compound & space group & experiment & theory & remark & density [g/cm³] & average nearest-neighbor distance ⟨dNN⟩ [angstrom] & a [angstrom] & Os-site bond length averaged over the 6 nearest neighbours [angstrom] \\
\hline
InOsBa2O6 & #225 & a = 8.224 Å (295 K, powder X-ray diffraction) & r2SCAN & not the ground state & 8.031 & 2.177 & 8.237 & 1.971 \\